Relaxed structures from a DFT study of Li on Bi's site in SrBi2Ta2O9 (Cmc21)

They can include metastable forms and reference structures, such as a clean host or a free molecule. Learned potentials proposed many of the starting structures, and made any amorphous part.

A periodic cell (Bi15LiO72Sr8Ta16, charge -2), relaxed in r2SCAN with forces of up to 0.22 eV/Å left:
112
Lattice="0 0 -11.1166 0 11.1055 -5.5583 12.5713 -2.7764 0" pbc="T T T"
O 10.458 8.415 -15.535
O 1.668 8.376 -15.401
O 6.28 8.399 -15.146
O 12.541 3.925 -14.091
O 8.616 4.557 -14.108
O 3.93 7.291 -14.135
Ta 10.46 4.183 -14.013
Ta 2.093 6.956 -14.018
Sr 0.003 9.748 -13.981
Bi 5.081 9.623 -13.635
Bi 5.022 3.943 -13.46
Bi 7.528 6.766 -13.546
O 10.438 2.683 -12.752
O 10.474 8.228 -12.756
O 2.027 5.495 -12.729
O 1.713 2.736 -12.608
O 10.869 5.486 -12.609
O 1.693 8.278 -12.62
O 6.287 8.264 -12.383
O 6.347 2.716 -12.336
O 6.262 5.488 -12.343
O 3.963 3.975 -11.371
O 8.595 1.024 -11.284
O 12.538 1.609 -11.279
O 8.619 6.595 -11.343
O 12.559 7.172 -11.297
O 3.935 9.348 -11.291
Sr 0.01 1.401 -11.186
Ta 10.453 1.384 -11.223
Ta 2.135 4.16 -11.228
Sr 0.001 6.919 -11.205
Ta 10.462 6.924 -11.229
Ta 2.101 9.704 -11.23
Bi 7.519 -1.196 -10.761
Li 5.773 1.5 -10.805
Bi 7.497 4.273 -10.766
Bi 5.04 7.141 -10.794
O 10.428 2.87 -9.965
O 10.482 8.412 -9.969
O 2.12 0.056 -9.919
O 2.06 5.624 -9.941
O 10.846 0.06 -9.829
O 1.765 2.824 -9.827
O 10.871 5.604 -9.835
O 1.669 8.369 -9.841
O 6.253 5.641 -9.592
O 6.292 8.43 -9.57
O 6.26 0.034 -9.533
O 6.415 2.852 -9.481
O 3.932 7.311 -8.565
O 12.556 -1.612 -8.529
O 8.622 -1.058 -8.539
O 12.547 3.905 -8.504
O 8.633 4.592 -8.516
Ta 10.469 -1.379 -8.446
Ta 2.159 1.409 -8.439
Sr 0.002 4.16 -8.429
Ta 10.466 4.18 -8.441
Ta 2.098 6.96 -8.444
Sr 12.569 6.958 -8.427
O 3.956 1.762 -8.27
Bi 7.477 1.232 -8.091
Bi 5.059 3.883 -8.103
Bi 7.525 6.732 -7.999
Bi 5.053 9.575 -7.977
O 2.066 -0.078 -7.159
O 10.415 2.679 -7.19
O 2.103 5.479 -7.168
O 10.441 8.231 -7.205
O 1.643 2.732 -7.053
O 1.68 8.28 -7.06
O 10.852 -0.063 -7.044
O 10.891 5.491 -7.047
O 6.252 -0.066 -6.786
O 6.314 2.681 -6.768
O 6.259 5.431 -6.808
O 6.282 8.218 -6.789
O 8.624 6.558 -5.791
O 3.93 9.284 -5.763
Sr 12.568 -1.409 -5.654
O 8.616 0.981 -5.687
Ta 10.449 1.374 -5.666
O 12.546 1.643 -5.74
O 3.925 3.756 -5.742
Ta 2.096 4.139 -5.677
Ta 10.465 6.936 -5.678
O 12.567 7.207 -5.747
Ta 2.109 9.718 -5.664
Sr 12.569 4.152 -5.643
Bi 7.537 -1.176 -5.215
Bi 5.02 1.575 -5.247
Bi 7.515 4.32 -5.227
Bi 5.023 7.081 -5.228
O 2.08 0.065 -4.376
O 10.44 2.866 -4.408
O 2.081 5.616 -4.391
O 10.895 0.052 -4.27
O 1.664 2.818 -4.277
O 10.866 5.618 -4.277
O 6.245 0.086 -4
O 6.309 2.839 -4.019
O 6.276 5.642 -4.026
O 8.622 -1.032 -3.036
O 3.937 1.767 -3.019
O 12.568 -1.629 -2.922
Ta 10.461 -1.372 -2.896
Ta 2.103 1.406 -2.886
Sr 12.567 1.403 -2.857
Bi 7.499 1.255 -2.425
O 2.118 -0.075 -1.607
O 10.835 -0.066 -1.486
O 6.292 -0.106 -1.238

A periodic cell (Bi15LiO72Sr8Ta16), relaxed in r2SCAN with forces of up to 0.27 eV/Å left:
112
Lattice="0 0 -11.1166 0 11.1055 -5.5583 12.5713 -2.7764 0" pbc="T T T"
O 10.43 8.425 -15.559
O 1.689 8.371 -15.399
O 6.348 8.459 -15.113
O 0.002 6.701 -14.079
O 3.945 7.361 -14.076
Ta 10.474 4.196 -13.989
O 8.623 4.552 -14.037
Ta 2.089 6.95 -14.001
Sr 0.013 9.75 -13.984
Bi 7.556 6.745 -13.472
Bi 5.028 3.969 -13.438
Bi 4.957 9.497 -13.439
O 10.48 2.685 -12.762
O 10.403 8.226 -12.771
O 2.107 5.471 -12.724
O 1.707 2.725 -12.605
O 10.891 5.504 -12.602
O 1.681 8.268 -12.617
O 6.372 2.762 -12.289
O 6.259 5.492 -12.264
O 6.261 8.212 -12.314
O 8.653 0.959 -11.439
O 3.937 9.348 -11.406
O 12.562 1.624 -11.278
O 3.976 3.818 -11.309
O 8.614 6.586 -11.301
O 0.008 9.971 -11.294
Sr 0.015 1.389 -11.176
Ta 10.484 1.375 -11.229
Ta 2.147 4.14 -11.213
Sr 0.008 6.919 -11.199
Ta 10.451 6.932 -11.222
Ta 2.066 9.716 -11.231
O 6.117 0.024 -10.924
Bi 7.73 -1.453 -10.768
Bi 5.057 7.019 -10.77
Li 5.387 1.928 -10.741
Bi 7.518 4.22 -10.708
O 10.389 2.87 -9.981
O 10.485 8.424 -9.982
O 2.093 0.058 -9.931
O 2.119 5.619 -9.939
O 10.855 0.069 -9.836
O 1.727 2.813 -9.821
O 10.871 5.607 -9.836
O 1.714 8.376 -9.839
O 6.271 8.376 -9.553
O 6.247 5.59 -9.537
O 6.438 2.823 -9.4
O 8.579 -1.009 -8.724
O 12.495 -1.609 -8.513
Ta 10.471 -1.379 -8.451
O 12.556 3.895 -8.537
O 8.631 4.581 -8.48
O 3.935 7.321 -8.482
Ta 2.194 1.412 -8.448
O 3.989 1.742 -8.373
Sr 0.005 4.146 -8.424
Ta 10.471 4.177 -8.449
Ta 2.08 6.944 -8.431
Sr 12.565 6.952 -8.428
Bi 5.092 3.902 -8.051
Bi 7.545 6.717 -7.975
Bi 4.923 9.42 -7.973
Bi 7.628 1.333 -7.775
O 2.066 -0.085 -7.186
O 10.417 2.664 -7.214
O 2.088 5.469 -7.158
O 10.464 8.222 -7.214
O 1.679 2.721 -7.057
O 1.641 8.273 -7.067
O 10.766 -0.071 -7.046
O 10.889 5.477 -7.043
O 6.29 -0.086 -6.872
O 6.265 5.46 -6.755
O 6.303 8.247 -6.77
O 6.36 2.726 -6.669
O 12.524 1.624 -5.758
O 8.617 6.612 -5.784
O 3.898 9.231 -5.834
Sr 12.562 -1.388 -5.662
O 8.593 1.085 -5.749
O 3.945 3.744 -5.703
Ta 2.125 4.131 -5.665
Ta 10.482 6.922 -5.677
O 12.565 7.193 -5.737
Ta 2.089 9.711 -5.664
Ta 10.496 1.403 -5.646
Sr 0.009 6.927 -5.63
Bi 7.513 4.354 -5.167
Bi 5.054 7.122 -5.177
Bi 7.509 -1.217 -5.093
Bi 5.003 1.589 -5.115
O 2.144 0.072 -4.397
O 10.448 2.888 -4.409
O 2.099 5.615 -4.386
O 10.851 0.068 -4.272
O 1.651 2.824 -4.285
O 10.861 5.618 -4.271
O 6.308 2.877 -3.952
O 6.281 5.667 -3.953
O 6.244 0.08 -3.928
O 8.621 -1.046 -3.001
O 0.012 1.139 -2.977
O 3.927 1.814 -3.034
Ta 10.474 -1.377 -2.887
Ta 2.085 1.404 -2.882
Sr 0.013 4.178 -2.843
Bi 7.551 1.355 -2.36
O 2.113 -0.086 -1.626
O 10.902 -0.081 -1.5
O 6.152 -0.02 -1.288

A periodic cell (Bi15LiO72Sr8Ta16, charge +2), relaxed in r2SCAN with forces of up to 0.32 eV/Å left:
112
Lattice="0 0 -11.1166 0 11.1055 -5.5583 12.5713 -2.7764 0" pbc="T T T"
O 10.436 8.401 -15.49
O 1.738 8.383 -15.378
O 6.302 8.37 -15.102
O 8.638 4.569 -14.119
O 3.979 7.281 -14.103
Ta 10.478 4.189 -13.996
O 0.029 6.702 -14.034
Ta 2.129 6.967 -13.985
Sr 0.029 9.733 -13.976
Bi 5.016 4.169 -13.755
Bi 7.563 6.849 -13.641
Bi 5.077 9.586 -13.586
O 10.477 2.698 -12.711
O 2.213 5.451 -12.727
O 10.449 8.265 -12.711
O 1.738 2.724 -12.597
O 10.865 5.506 -12.603
O 1.736 8.279 -12.583
O 6.329 5.494 -12.477
O 6.352 8.275 -12.335
O 5.982 2.85 -12.081
O 4.08 3.963 -11.406
O 8.599 0.987 -11.281
O 0.076 4.409 -11.274
O 8.623 6.489 -11.324
O 12.526 7.178 -11.257
Sr 0.03 1.365 -11.179
Ta 10.416 1.374 -11.219
Ta 1.987 4.179 -11.216
Sr 12.562 4.195 -11.189
Ta 10.532 6.954 -11.208
O 3.984 9.366 -11.226
Ta 2.153 9.707 -11.202
O 4.931 2.844 -11.055
Li 5.107 0.682 -10.872
Bi 7.656 4.594 -10.893
Bi 5.006 7.134 -10.752
Bi 7.535 -1.214 -10.706
O 2.13 5.641 -9.961
O 2.167 0.08 -9.911
O 10.513 2.847 -9.948
O 10.378 8.42 -9.925
O 10.894 0.064 -9.843
O 1.844 2.832 -9.824
O 10.864 5.608 -9.826
O 1.692 8.388 -9.825
O 6.282 5.613 -9.631
O 6.239 -0.003 -9.477
O 6.32 8.394 -9.545
O 8.62 4.536 -8.586
O 3.966 7.318 -8.589
O 12.565 -1.613 -8.529
O 8.653 -0.948 -8.484
O 0.024 6.713 -8.489
Ta 10.534 -1.368 -8.437
Ta 2.195 1.409 -8.405
Sr 0.007 4.182 -8.413
Ta 10.466 4.182 -8.439
Ta 2.101 6.966 -8.437
Sr 0.024 9.727 -8.395
O 3.994 1.762 -8.241
Bi 7.502 6.723 -7.967
Bi 5.004 9.498 -7.966
Bi 7.601 1.083 -7.941
Bi 4.887 3.937 -7.763
O 10.462 2.704 -7.168
O 2.157 5.463 -7.19
O 10.448 8.27 -7.154
O 2.066 -0.087 -7.142
O 10.866 5.509 -7.052
O 10.914 -0.034 -7.049
O 1.668 2.736 -7.045
O 1.759 8.282 -7.036
O 6.334 2.686 -6.783
O 6.279 8.205 -6.771
O 6.3 -0.125 -6.724
O 6.231 5.453 -6.746
O 8.626 0.991 -5.828
O 3.952 3.811 -5.8
Ta 10.468 1.38 -5.666
Ta 2.031 4.171 -5.657
O 0.019 4.446 -5.736
O 8.619 6.526 -5.746
Ta 10.465 6.931 -5.656
O 3.986 9.385 -5.743
O 0.018 9.958 -5.716
Sr 0.024 1.375 -5.641
Sr 0.01 6.975 -5.632
Ta 2.123 9.73 -5.64
Bi 7.543 -1.3 -5.232
Bi 5.073 1.517 -5.161
Bi 7.586 4.327 -5.219
Bi 4.996 7.119 -5.229
O 2.076 0.075 -4.368
O 10.47 2.84 -4.377
O 2.118 5.628 -4.383
O 10.885 0.057 -4.284
O 1.701 2.834 -4.272
O 10.893 5.6 -4.272
O 6.311 0.054 -3.995
O 6.305 2.904 -3.957
O 6.278 5.644 -4.035
O 3.965 1.776 -3.05
O 12.546 -1.612 -2.939
Ta 10.52 -1.36 -2.863
O 8.647 -0.845 -2.892
Ta 2.143 1.414 -2.876
Sr 12.567 1.414 -2.878
Bi 7.547 1.021 -2.399
O 2.121 -0.063 -1.599
O 10.915 -0.02 -1.472
O 6.234 -0.147 -1.188

A periodic cell (Bi15LiO72Sr8Ta16, charge +2, atomic moments summing to 1.7 μB), relaxed in r2SCAN with forces of up to 0.46 eV/Å left:
112
Lattice="0 0 -11.1166 0 11.1055 -5.5583 12.5713 -2.7764 0" pbc="T T T"
O 10.431 8.449 -15.527
O 1.893 8.371 -15.374
O 6.295 8.34 -15.095
O 12.558 4.013 -14.153
O 8.611 4.566 -14.129
Ta 10.455 4.201 -14.01
Ta 2.053 6.954 -13.974
Sr 0.038 9.742 -14
O 3.976 6.773 -13.87
Bi 4.793 4.652 -13.686
Bi 7.587 6.861 -13.656
Bi 5.144 9.621 -13.578
O 10.48 2.687 -12.76
O 10.432 8.232 -12.754
O 1.791 5.521 -12.699
O 1.763 2.768 -12.616
O 10.853 5.484 -12.6
O 1.761 8.315 -12.611
O 6.339 5.497 -12.452
O 6.383 8.271 -12.337
O 6.038 2.578 -11.723
O 3.934 4.39 -11.536
O 8.625 0.934 -11.329
O 8.628 6.542 -11.285
O 12.531 7.188 -11.299
Sr 0.05 1.41 -11.168
Ta 10.49 1.397 -11.21
O 12.536 1.573 -11.205
Ta 2.112 4.202 -11.225
Sr 0.008 6.93 -11.2
Ta 10.576 6.966 -11.217
O 3.996 9.387 -11.191
Ta 2.176 9.725 -11.203
O 5.063 2.191 -11.096
Li 4.934 0.093 -10.893
Bi 7.797 4.662 -10.767
Bi 5.031 7.086 -10.752
Bi 7.622 -1.185 -10.685
O 10.437 2.902 -9.984
O 10.417 8.443 -9.967
O 2.202 0.084 -9.896
O 2.005 5.642 -9.908
O 10.833 0.074 -9.813
O 1.874 2.831 -9.833
O 10.885 5.629 -9.826
O 1.673 8.385 -9.84
O 6.311 5.624 -9.603
O 6.344 8.389 -9.559
O 6.229 -0.058 -9.477
O 8.63 4.602 -8.636
O 3.971 7.286 -8.601
O 12.562 -1.609 -8.542
O 8.638 -0.97 -8.479
O 12.545 3.964 -8.462
Sr 0.028 4.184 -8.462
Ta 2.116 6.987 -8.452
Ta 10.538 -1.361 -8.433
Ta 2.221 1.43 -8.414
Ta 10.512 4.196 -8.43
Sr 0.035 9.745 -8.391
O 4.015 1.784 -8.222
Bi 5.055 9.568 -8.059
Bi 7.622 1.107 -7.915
Bi 7.546 6.765 -7.936
Bi 4.905 3.948 -7.754
O 10.421 2.69 -7.212
O 2.123 5.517 -7.159
O 10.506 8.246 -7.194
O 2.076 -0.053 -7.124
O 1.663 2.762 -7.065
O 10.914 -0.046 -7.039
O 10.843 5.516 -7.032
O 1.764 8.314 -7.045
O 6.374 2.732 -6.818
O 6.278 8.238 -6.802
O 6.316 -0.135 -6.746
O 6.2 5.528 -6.721
O 8.618 0.997 -5.861
O 12.568 1.675 -5.751
O 3.944 3.866 -5.81
O 8.597 6.638 -5.761
O 4.014 9.522 -5.795
Sr 0.043 1.387 -5.654
Ta 10.476 1.39 -5.677
Ta 2.02 4.186 -5.671
Ta 2.128 9.752 -5.654
O 0.046 9.941 -5.65
Sr 0.011 7 -5.639
Ta 10.439 6.957 -5.65
Bi 7.573 -1.332 -5.255
Bi 5.071 7.118 -5.344
Bi 5.076 1.56 -5.057
Bi 7.537 4.246 -5.139
O 10.43 2.87 -4.419
O 2.065 5.593 -4.355
O 2.043 0.059 -4.349
O 10.862 0.086 -4.286
O 1.731 2.826 -4.287
O 10.834 5.641 -4.27
O 6.334 0.027 -4.006
O 6.275 5.696 -4.042
O 6.292 2.917 -3.947
O 12.548 -1.582 -2.972
O 3.987 1.627 -3.034
Ta 10.558 -1.365 -2.872
O 8.647 -0.927 -2.924
Ta 2.149 1.428 -2.877
Sr 12.558 1.428 -2.857
Bi 7.676 0.959 -2.43
O 2.046 -0.017 -1.575
O 10.889 -0.046 -1.485
O 6.302 -0.163 -1.234

A periodic cell (Bi15LiO72Sr8Ta16, charge +4), relaxed in r2SCAN with forces of up to 0.28 eV/Å left:
112
Lattice="0 0 -11.1166 0 11.1055 -5.5583 12.5713 -2.7764 0" pbc="T T T"
O 1.673 8.347 -15.453
O 10.522 8.363 -15.505
O 6.196 8.822 -15.18
O 0.053 6.66 -14.1
Sr 12.543 6.919 -14.061
O 3.947 7.636 -14.096
Ta 10.473 4.151 -14.007
O 8.637 4.593 -14.034
Ta 2.055 6.964 -14.019
Bi 7.659 6.708 -13.452
Bi 5.072 3.982 -13.45
Bi 5.071 9.507 -13.393
O 10.461 2.654 -12.758
O 2.212 5.473 -12.759
O 10.295 8.191 -12.759
O 1.717 2.704 -12.656
O 10.962 5.474 -12.664
O 1.648 8.255 -12.631
O 6.34 8.213 -12.306
O 6.598 2.915 -12.211
O 6.273 5.512 -12.212
O 3.958 9.381 -11.499
O 4.004 3.691 -11.37
O 8.69 0.852 -11.323
Sr 0.008 1.335 -11.283
Ta 2.185 4.113 -11.258
O 0.047 4.333 -11.335
O 8.654 6.178 -11.32
Ta 10.516 6.875 -11.254
O 12.552 7.225 -11.329
Ta 2.033 9.712 -11.266
Ta 10.556 1.313 -11.244
Sr 0.042 6.848 -11.235
Bi 7.733 -1.366 -11
Li 5.27 2.093 -10.841
Bi 7.334 4.401 -10.662
Bi 4.957 7.192 -10.675
O 1.969 0.039 -10
O 10.548 2.768 -9.989
O 2.14 5.59 -9.968
O 10.371 8.328 -9.978
O 10.935 -0.036 -9.867
O 10.969 5.563 -9.897
O 1.735 8.354 -9.896
O 1.783 2.776 -9.848
O 6.36 2.952 -9.479
O 6.155 5.693 -9.476
O 6.282 8.455 -9.511
O 4.678 0.28 -9.073
O 8.635 4.466 -8.936
O 8.559 -0.981 -8.721
Ta 10.357 -1.383 -8.474
Ta 1.921 1.334 -8.485
O 12.542 3.9 -8.523
Sr 0.027 4.148 -8.459
Ta 10.532 4.136 -8.527
Ta 2.132 6.936 -8.462
O 3.958 7.362 -8.528
O 0.003 1.134 -8.427
O 4.067 1.353 -8.43
Sr 0.002 9.707 -8.441
Bi 5.118 4.044 -7.917
Bi 7.535 6.855 -7.925
Bi 5.032 9.682 -7.893
Bi 7.623 1.314 -7.78
O 2.088 -0.158 -7.254
O 10.385 2.676 -7.237
O 2.127 5.454 -7.197
O 10.462 8.24 -7.193
O 10.807 -0.088 -7.1
O 1.861 2.689 -7.097
O 10.704 5.463 -7.119
O 1.664 8.245 -7.106
O 6.299 -0.122 -6.788
O 6.3 5.477 -6.779
O 6.336 8.289 -6.753
O 6.384 2.732 -6.693
O 8.602 1.054 -5.833
O 12.555 1.582 -5.797
O 8.572 6.703 -5.758
O 12.53 7.103 -5.828
O 3.907 9.272 -5.846
Sr 0.001 1.428 -5.662
Ta 10.512 1.383 -5.694
O 4.018 3.813 -5.71
Sr 12.561 4.142 -5.694
Ta 2.186 4.154 -5.676
Ta 10.462 6.906 -5.686
Ta 2.065 9.684 -5.714
Bi 7.564 -1.192 -5.067
Bi 5.05 1.605 -5.086
Bi 7.514 4.414 -5.106
Bi 4.978 7.279 -5.112
O 2.146 0.064 -4.446
O 10.471 2.83 -4.409
O 2.196 5.635 -4.407
O 10.806 0.013 -4.336
O 1.718 2.817 -4.319
O 10.845 5.545 -4.329
O 6.301 0.127 -3.916
O 6.327 2.922 -3.921
O 6.294 5.787 -3.9
O 12.564 -1.651 -3.035
O 3.983 1.782 -2.988
Ta 10.493 -1.411 -2.919
O 8.613 -1.027 -2.911
Ta 2.123 1.397 -2.915
Sr 0.021 4.133 -2.898
Bi 7.643 1.214 -2.258
O 2.096 -0.107 -1.676
O 10.912 -0.088 -1.555
O 6.334 -0.084 -1.064

A periodic cell (Bi15LiO72Sr8Ta16, charge -1, atomic moments summing to 0.9 μB), relaxed in r2SCAN with forces of up to 0.11 eV/Å left:
112
Lattice="0 0 -11.1166 0 11.1055 -5.5583 12.5713 -2.7764 0" pbc="T T T"
O 10.389 8.436 -15.529
O 1.675 8.38 -15.409
O 6.279 8.387 -15.13
O 12.534 3.917 -14.125
O 8.611 4.568 -14.102
O 3.93 7.299 -14.111
Ta 10.464 4.187 -14.018
Ta 2.085 6.955 -14.024
Sr 0.004 9.75 -13.992
Bi 5.017 9.538 -13.598
Bi 7.54 6.751 -13.536
Bi 5.033 3.937 -13.431
O 10.44 2.689 -12.765
O 10.45 8.25 -12.764
O 2.017 5.5 -12.734
O 1.717 2.746 -12.618
O 10.871 5.495 -12.623
O 1.672 8.284 -12.636
O 6.284 8.239 -12.356
O 6.358 2.712 -12.291
O 6.278 5.475 -12.33
O 3.964 3.985 -11.36
O 8.621 6.584 -11.35
O 8.598 1.017 -11.31
O 12.537 1.618 -11.28
O 12.552 7.19 -11.305
O 3.924 9.332 -11.34
Sr 0.01 1.413 -11.202
Ta 10.455 1.393 -11.23
Ta 2.132 4.169 -11.23
Sr 0.001 6.928 -11.213
Ta 10.467 6.939 -11.238
Ta 2.094 9.71 -11.243
Bi 7.504 -1.228 -10.774
Li 5.805 1.473 -10.776
Bi 7.548 4.275 -10.764
Bi 5.035 7.081 -10.782
O 10.414 2.886 -9.98
O 10.462 8.42 -9.974
O 2.126 0.065 -9.921
O 2.066 5.633 -9.944
O 10.851 0.07 -9.844
O 1.761 2.828 -9.836
O 10.872 5.619 -9.849
O 1.678 8.382 -9.849
O 6.262 5.602 -9.59
O 6.278 8.4 -9.568
O 6.26 0.012 -9.51
O 6.513 2.804 -9.422
O 12.54 -1.613 -8.552
O 8.635 -0.897 -8.47
O 12.553 3.932 -8.536
Sr 0.013 4.185 -8.451
Ta 10.48 4.202 -8.453
O 8.642 4.613 -8.508
O 3.935 7.315 -8.548
Ta 10.504 -1.357 -8.449
Ta 2.171 1.42 -8.446
Ta 2.091 6.975 -8.45
Sr 12.567 6.977 -8.435
O 3.966 1.766 -8.284
Bi 5.089 3.86 -8.057
Bi 7.439 1.123 -8.001
Bi 7.541 6.708 -7.979
Bi 5.029 9.542 -7.939
O 2.054 -0.063 -7.166
O 10.47 2.701 -7.213
O 2.071 5.493 -7.171
O 10.457 8.246 -7.203
O 10.908 -0.046 -7.059
O 1.638 2.745 -7.066
O 10.897 5.514 -7.057
O 1.667 8.299 -7.07
O 6.205 -0.12 -6.754
O 6.263 5.412 -6.791
O 6.289 8.212 -6.763
O 6.332 2.633 -6.74
O 8.612 1.019 -5.927
O 3.941 3.779 -5.793
O 8.621 6.554 -5.806
O 3.924 9.292 -5.787
Ta 10.481 1.396 -5.698
O 12.534 1.654 -5.714
Ta 2.113 4.148 -5.689
Sr 12.57 4.167 -5.657
Ta 10.462 6.947 -5.676
O 12.556 7.222 -5.717
Ta 2.101 9.728 -5.663
Sr 0.003 1.38 -5.648
Bi 7.502 -1.26 -5.183
Bi 5.022 1.538 -5.18
Bi 7.533 4.305 -5.186
Bi 5.034 7.053 -5.216
O 2.095 0.069 -4.384
O 10.381 2.871 -4.428
O 2.104 5.621 -4.399
O 10.812 0.071 -4.292
O 1.692 2.828 -4.291
O 10.854 5.625 -4.285
O 6.257 0.074 -3.994
O 6.316 2.829 -3.996
O 6.281 5.635 -4.013
O 12.56 -1.595 -2.967
O 8.599 -1.048 -3.005
O 3.945 1.753 -3.008
Ta 10.446 -1.367 -2.897
Ta 2.1 1.411 -2.891
Sr 12.565 1.395 -2.87
Bi 7.507 1.231 -2.378
O 2.084 -0.063 -1.611
O 10.84 -0.053 -1.504
O 6.282 -0.122 -1.205

A periodic cell (Bi15LiO72Sr8Ta16, charge +1, atomic moments summing to 0.8 μB), relaxed in r2SCAN with forces of up to 0.15 eV/Å left:
112
Lattice="0 0 -11.1166 0 11.1055 -5.5583 12.5713 -2.7764 0" pbc="T T T"
O 10.413 8.453 -15.531
O 1.735 8.385 -15.39
O 6.288 8.341 -15.091
O 12.516 3.968 -14.125
O 8.615 4.587 -14.141
Ta 10.471 4.19 -14.001
Ta 2.097 6.978 -13.987
O 3.955 7.174 -14.015
Sr 0.017 9.746 -13.991
Bi 4.953 4.228 -13.598
Bi 7.55 6.816 -13.632
Bi 5.09 9.573 -13.583
O 10.431 2.673 -12.766
O 10.451 8.221 -12.757
O 1.908 5.529 -12.716
O 1.702 2.753 -12.617
O 10.842 5.481 -12.585
O 1.689 8.318 -12.612
O 5.996 2.557 -12.357
O 6.35 5.447 -12.407
O 6.334 8.243 -12.326
O 3.934 4.147 -11.507
O 8.63 0.91 -11.343
O 8.618 6.562 -11.276
O 12.531 7.196 -11.272
Sr 0.029 1.411 -11.165
Ta 10.476 1.394 -11.209
O 12.521 1.604 -11.245
Ta 2.123 4.183 -11.231
Sr 0.004 6.926 -11.201
Ta 10.551 6.963 -11.212
O 3.963 9.338 -11.241
Ta 2.148 9.717 -11.215
O 6.106 2.672 -11.028
Li 5.349 0.804 -10.843
Bi 7.754 4.629 -10.765
Bi 7.573 -1.252 -10.7
Bi 5.028 7.094 -10.735
O 10.417 2.896 -9.982
O 10.418 8.454 -9.977
O 2.144 0.071 -9.899
O 2.041 5.642 -9.929
O 10.829 0.078 -9.805
O 1.802 2.829 -9.832
O 10.859 5.627 -9.819
O 1.665 8.386 -9.839
O 6.31 5.635 -9.579
O 6.267 -0.061 -9.453
O 6.296 8.399 -9.53
O 8.618 4.585 -8.572
O 3.948 7.308 -8.573
O 12.55 -1.612 -8.534
O 12.537 3.942 -8.489
Sr 0.019 4.179 -8.455
Ta 10.527 -1.365 -8.427
O 8.637 -0.976 -8.425
Ta 2.2 1.432 -8.428
Ta 10.485 4.184 -8.424
Ta 2.092 6.981 -8.449
Sr 0.011 9.733 -8.392
O 4.001 1.779 -8.313
Bi 5.02 9.533 -7.951
Bi 7.6 1.051 -7.922
Bi 7.528 6.746 -7.91
Bi 4.912 3.944 -7.766
O 10.423 2.67 -7.211
O 2.107 5.504 -7.17
O 10.458 8.235 -7.208
O 2.072 -0.051 -7.13
O 1.662 2.755 -7.063
O 1.713 8.306 -7.055
O 10.914 -0.053 -7.029
O 10.845 5.497 -7.029
O 6.335 2.683 -6.797
O 6.281 -0.143 -6.718
O 6.211 5.479 -6.714
O 6.258 8.202 -6.748
O 8.618 0.968 -5.826
O 3.928 3.841 -5.83
O 8.601 6.586 -5.752
O 3.961 9.365 -5.762
Sr 0.032 1.387 -5.651
Ta 10.461 1.383 -5.668
O 12.568 1.682 -5.743
Ta 2.013 4.183 -5.664
Ta 10.451 6.953 -5.651
O 0 9.976 -5.713
Sr 12.564 4.212 -5.63
Ta 2.115 9.74 -5.649
Bi 7.519 -1.33 -5.226
Bi 5.012 7.078 -5.229
Bi 5.065 1.535 -5.11
Bi 7.555 4.291 -5.146
O 2.084 0.069 -4.359
O 10.405 2.876 -4.43
O 2.094 5.622 -4.37
O 10.876 0.087 -4.268
O 1.685 2.837 -4.286
O 10.848 5.648 -4.264
O 6.305 0.046 -3.983
O 6.281 2.911 -3.958
O 6.267 5.654 -4.001
O 12.556 -1.617 -2.964
O 3.944 1.789 -3.042
Ta 10.534 -1.368 -2.871
O 8.639 -0.941 -2.93
Ta 2.121 1.425 -2.878
Sr 12.563 1.433 -2.838
Bi 7.651 0.977 -2.396
O 2.106 -0.037 -1.586
O 10.889 -0.061 -1.483
O 6.309 -0.193 -1.183
